Sc2Ge2Te5 [P-3m1], +0.8% biaxial strain in the (0001) plane by rev-vdW-DF2 -> strain along the (0001) plane normal -0.580 %
In₂Ga₃B₃N₈ [#6] by r2SCAN -> effective mass of electrons 0.30 m_e
Lu₂ScAlO₆ [#87], external pressure of 9 GPa by PBEsol -> mean atomic volume 10.4 Å3/atom
W₂MoSi₆ [#21], external pressure of 5 GPa by PET-OMat-S+D3(BJ) (machine-learned potential) (remark: without LO-TO splitting) -> highest optical phonon frequency at Γ 453 cm^-1
NaGa2 [I4/mmm] by PW91 -> wavenumber of the lowest-lying optical phonon at the Brillouin zone centre (negative if imaginary) 62.44 cm^-1
Ag₂PbSiO₄ [#47] by r2SCAN -> density of electronic states g(E) within roughly 0.2 eV on either side of the Fermi level 0.191 states/eV per atom
Ta₂TiC₃ [#164], ε_[0001] = -1.2%, uniaxial by PBEsol -> density of electronic states g(E) within roughly 0.2 eV on either side of the Fermi level 0.310 states/eV per atom
Pb₂TiSnO₆ [#123], external pressure of 15 GPa by PBE -> theoretical electronic band gap 1.78 eV
InGa₂AlP₄ [#6] by HSE06@PBE -> theoretical lowest direct bandgap 1.846 eV
GaS [#166], ε_[11̄00] = -2%, uniaxial by LDA (remark: without LO-TO splitting) -> highest optical phonon frequency at Γ 376 cm^-1; vs lab value: GaS (3R rhombohedral R-3m): highest zone-centre phonon 362 cm⁻¹ (film, Raman)
HfMoN2 [P-3m1], +2% biaxial strain in the (0001) plane by r2SCAN -> density of electronic states g(E) within roughly 0.2 eV on either side of the Fermi level 0.296 states/eV per atom, average Fermi velocity 3.935 10⁵ m/s
CaMnFeP₂ [#119], -1% (001) biaxial strain by PBEsol -> cell parameter a 3.785 Å, unit-cell edge length c 9.756 Å, mass per unit volume 5.058 g/cm3, average nearest-neighbour interatomic distance 2.346 Å, shortest P–neighbor distance in the first coordination shell 2.183 Å, longest center-to-vertex distance in the P coordination polyhedron 2.183 Å
Cd₂HgZnTe₄ [#156], ordered P3m1 structure with 30% unlike-atom pairs by r2SCAN -> direction-averaged hole mass m_h (harmonic mean) 0.162 m_e, ΔE relative to the P3m1 ordered structure (20% unlike pairs) 0.381 meV per atom
zinc-blende GaAs, under +4.5% shear between [110] and [001] by PBEsol (remark: without LO-TO splitting) -> highest optical phonon frequency at Γ 268 cm^-1; vs lab value: unstrained GaAs (F-43m): highest zone-centre phonon 267.5 cm⁻¹ (zone-centre TO phonon)
Ni3Cu3Sn2 [R3m], at 20 GPa by PBEsol -> cell parameter a 4.059 Å, unit-cell edge length c 19.94 Å, mass per unit volume 10.58 g/cm3, average nearest-neighbour interatomic distance 2.476 Å
Sc₂GeSiO₇ [#8] by PBE -> shortest Sc–neighbor distance in the first coordination shell 2.069 Å, longest center-to-vertex distance in the Sc coordination polyhedron 2.251 Å
SnO₂ [#152] by PBE0@PBE -> theoretical lowest direct bandgap 4.134 eV; vs lab value: SnO2 (rutile, P42/mnm): band gap 3.59 eV
Ca₃Pb [#221], ε_[001] = +0.8%, uniaxial by PBE (remark: doubtful) -> density of electronic states g(E) within roughly 0.2 eV on either side of the Fermi level 0.304 states/eV per atom
In₄AsPSb₂ [#6] by r2SCAN -> theoretical electronic band gap 0.00 eV
AlSn [#187] by PBE -> wavenumber of the lowest-lying optical phonon at the Brillouin zone centre (negative if imaginary) 122.3 cm^-1
Ag [Fm-3m], +3.6% uniaxial strain along [110], other dimensions held by PBE (remark: doubtful) -> energy relative to the unstrained structure 8.847 meV per atom
ordered Hf₀.₅Ti₀.₅Ge [#51], -1.5% (001) biaxial strain by LAK -> density of electronic states g(E) within roughly 0.2 eV on either side of the Fermi level 0.413 states/eV per atom
SrFCl [P63/mmc] by SevenNet-l3i5 (machine-learned potential) -> mean atomic volume 21.6 Å3/atom; vs lab value: SrFCl (P4/nmm): volume 19.74 Å³/atom (diffraction)
MgSiN₂ [#160], +1.5% (0001) biaxial strain by HSE06@PBE -> theoretical lowest direct bandgap 2.659 eV; vs lab value: MgSiN2 (Pna21): smallest direct gap 6.35 eV (film, optical transmittance)